Mg₂Cd₂O₅H₂ [P3̄m1]; hybrid DFT (HSE06); calculated band gap: 2.75 eV
Ga₂MnTeO₈ [Cmmm]; hybrid DFT (HSE06); calculated band gap: 2.97 eV
BiY₂P [R3̄m]; r2SCAN+rVV10; calculated band gap: 0.00 eV
Cr₈Mn₃NiS₁₆ [R3m]; hybrid DFT (HSE06); calculated band gap: 1.51 eV
RbBaCO₃F [P6̄m2]; hybrid DFT (HSE06); calculated band gap: 5.72 eV
WSe₂ [P6̄m2]; hybrid DFT (HSE06); calculated band gap: 1.60 eV; vs lab value: WSe2 (P63/mmc): band gap = 1.25 eV (an indirect gap, at an unstated temperature)
Nb5Al4 [P63/mcm]; DFT (r2SCAN); calculated band gap: 0.00 eV
MgBa₂Te₃ [Pnma]; hybrid DFT (HSE06); calculated band gap: 2.24 eV
Mn₃Cr₂VP₆O₂₄ [P1]; r2SCAN+U; calculated band gap: 0.23 eV
Bi₂CuBa [Cmcm]; r2SCAN+rVV10; calculated band gap: 0.00 eV
PtGeTe [P2₁3]; hybrid DFT (HSE06); calculated band gap: 0.50 eV
Mn₄SiO₇ [P6₃]; hybrid DFT (HSE06); calculated band gap: 2.43 eV
AuPt₂Mg₄ [R3̄m]; DFT (r2SCAN); calculated band gap: 0.00 eV
BaIr2Si2 [I4/mmm]; hybrid DFT (HSE06); calculated band gap: 0.00 eV
AmCrS₃ [Pnma]; hybrid DFT (HSE06); calculated band gap: 0.25 eV
MgCr2Ge4O12 [C2]; hybrid DFT (HSE06); calculated band gap: 4.40 eV
Mn₃Na₂Br₆Cl₂ [R3̄m]; hybrid DFT (HSE06); calculated band gap: 4.47 eV
SnZr₃N [Cmcm]; DFT (r2SCAN); calculated band gap: 0.00 eV
UTlCs₂Br₆ [Pmmn]; r2SCAN+U; calculated band gap: 2.11 eV
PuCs₂O₂Br₄ [C2/m]; hybrid DFT (HSE06); calculated band gap: 1.96 eV
AlEuNaH₆ [F4̄3m]; hybrid DFT (HSE06); calculated band gap: 2.01 eV
BaNa₄O₃ [Cc]; hybrid DFT (HSE06); calculated band gap: 3.00 eV
Cs3PaU2As6 [C2/m]; hybrid DFT (HSE06); calculated band gap: 1.08 eV
KEuSiSe4 [P21/m]; r2SCAN+rVV10; calculated band gap: 0.00 eV
GaInSeS [P3̄m1]; hybrid DFT (HSE06); calculated band gap: 1.70 eV
HfLi₄GeO₆ [C2]; hybrid DFT (HSE06); calculated band gap: 5.84 eV
BiBaTeO₆ [P312]; hybrid DFT (HSE06); calculated band gap: 0.27 eV
HgCuRb₂F₆ [I4/mmm]; hybrid DFT (HSE06); calculated band gap: 3.61 eV
NpTl₂KBr₈ [C2/m]; hybrid DFT (HSE06); calculated band gap: 0.58 eV
PaS₂O₈Br [P3̄m1]; hybrid DFT (HSE06); calculated band gap: 2.59 eV
AlOsO4 [I41md]; hybrid DFT (HSE06); calculated band gap: 1.37 eV
Rb₄OI₂ [I4/mmm]; hybrid DFT (HSE06); calculated band gap: 2.02 eV